Simulation summary

PtAu (P4/mmm) by PBEsol → density 20.42 g/cm3, mean distance to the closest neighbouring atom 2.809 Å, average distance between Pt and its 12 nearest neighbours 2.825 Å, average distance between Au and its 12 nearest neighbours 2.825 Å
PtNiAl2 (Pmn21), (100) surface, 8.3 Å film by PBEsol (remark: doubtful: it includes the strain energy of another functional's geometry) → surface energy σ 1.88 J/m²
MnP-type NiSi (Pnma, no. 62) by r2SCAN → heat of formation -0.48 eV atom⁻¹ [measured: formation enthalpy -86.3 kJ/mol]
ZnCdIn4O8 (F-43m, no. 216) by PBE0 → calculated widest band gap in the vicinity of the Fermi level 3.420 eV, calculated occupied-unoccupied gap 3.420 eV
Sn3PtSe7S (Cm, no. 8) by PET-OMat-S (machine-learned potential) → transverse sound velocity vt of the polycrystalline aggregate 1.833 km/s, θD from the mean sound velocity 202.4 K
InSbSeTe2 (R3m, no. 160), point defect Te_In^{0}, 35-atom supercell, referenced to the pure elements by LDA (remark: doubtful: it includes the strain energy of another functional's geometry) → formation energy 1.20 eV
ZnSiCS, (11-20) film, about 8 Å thick (on the ordered crystal's own axes), with O for the outermost S by PBEsol → mean distance to the closest neighbouring atom 1.920 Å, out-of-plane distance between the outermost atoms 6.398 Å, nearest-neighbour separation between a substitutional atom and the host film 1.652 Å
wurtzite GaAs(11-20) surface (P63mc, no. 186), film thickness 4.0 Å by WC → electron affinity χ 3.66 eV [measured: GaAs (F-43m): electron affinity 4.07 eV (p-type)]
BaAg2SnS4 (I222), (001) surface, 8.3 Å film by PBE → mean distance to the closest neighbouring atom 2.538 Å, vertical distance between the film's topmost and bottommost nuclei 6.988 Å, smallest interatomic separation 2.386 Å
B2 MgY (Pm-3m, no. 221) by LDA → electronic density of states near the Fermi level (within about 0.2 eV) 1.244 states/eV per atom, average Fermi velocity 3.074 10⁵ m/s
In4AlP3Sb2 (Cm), neutral P vacancy (site 2 of 3), 30-atom cell, from the pure elements by PBE (remark: doubtful: it includes the strain energy of another functional's geometry) → formation energy 2.01 eV
2H-WSe2 (P63/mmc) by r²SCANh → calculated widest band gap in the vicinity of the Fermi level 1.484 eV, calculated occupied-unoccupied gap 1.484 eV [measured: band gap 1.2 eV (indirect)]
InGaTe2 (R-3m), (11-20) surface, 4.2 Å film by PW91 → electron affinity χ 4.58 eV
Co2Ir2C (P4/mmm, no. 123) by PBE → net spin moment 0.86 μB per atom
Sn4S5Se2Te (Cm, no. 8) by HSE06 → calculated E_gap 0.76 eV
HfZr3O8 (I-42m, no. 121), point defect Bi_Zr (site 1 of 2), 8.33% Bi doping by PBE → net magnetic moment of the simulation cell (spin only) 0.998 Bohr magnetons, maximum spin magnetic moment on a single atom 0.169 Bohr magnetons